DFT results

beta-As2Te3 [R-3m], under biaxial strain of +1.5% in the (0001) plane
functional: HSE06+D3
computed band gap: 0.30 eV
observed: unstrained As2Te3 (amorphous): optical gap 0.83 eV (300 K, liquid quenched)

rhombohedral AgBiSe2, under 6 GPa pressure
functional: DFT-HSE06
V/N: 22.9 A^3/atom
observed: AgBiSe2 (R-3m) at ambient pressure: volume 24.77 Å³/atom (diffraction)

trigonal PbAs2O6 [P-31m], under 7.5 GPa pressure
functional: DFT (LDA)
electron effective mass: 0.37 m_e

tetragonal ZrTaRu2 [P4/mmm], -1.2% strain applied along the [100] axis
functional: SCAN+rVV10
D(E) averaged from about 0.2 eV below to about 0.2 eV above E_F: 0.758 states/eV per atom
mean carrier speed at the Fermi energy: 3.842 10⁵ m/s
E_strain: 2.444 meV/atom
uniaxial stress (+ tensile, − compressive): -3.702 GPa

α-PbO2-type SiO2
functional: GW (G0W0 from r2SCAN)
computed band gap: 9.09 eV
observed: SiO2 (amorphous, fused silica): band gap 8.7 eV

orthorhombic Sr3Fe2CuO8 [Pmmm]
functional: DFT-PBEsol
V/N: 11.7 A^3/atom

trigonal Hg5ZnS2Te4 [P3m1]
functional: Stillinger-Weber (force field)
K_0: 50 GPa

In2Ti2O7 [C2/m], +2% biaxial strain in the (001) plane, other dimensions held
functional: DFT-PBEsol
mean in-plane stress (negative in compression): 5.928 GPa

cubic ZrIrCuIn [F-43m]
functional: DFT-HSE06
D(E) averaged from about 0.2 eV below to about 0.2 eV above E_F: 0.563 states/eV per atom
mean carrier speed at the Fermi energy: 4.683 10⁵ m/s

trigonal W2ZrS5Te [P3m1]
functional: HSE06+D3(BJ)
computed band gap: 0.00 eV

trigonal AgLi2AcBi2 [P-3m1]
functional: DFT-PBEsol
V/N: 24.6 A^3/atom

MnCoSn [Cmcm]
functional: BEEF-vdW
remark: doubtful: it includes the strain energy of another functional's geometry
enthalpy of formation: 0.02 eV per atom

hexagonal SrSi4O9 [P-6c2]
functional: TM
enthalpy of formation: -2.95 eV per atom

weberite-type La3NbO7 [Pnma], under biaxial strain of +1.2% in the (100) plane
functional: DFT-HSE06
computed lowest direct bandgap: 4.513 eV
harmonic mean of the directional hole effective masses: 2.839 m_e

trigonal CaRh2O6 [P-31m]
functional: DFT-r2SCAN
spin polarization ratio near the Fermi energy: -97.30 %
highest spin moment of any atom: 0.976 Bohr magnetons

orthorhombic Ca2CdPSb [Cmc21]
functional: DFT-r2SCAN
remark: doubtful
electron effective mass: 0.31 m_e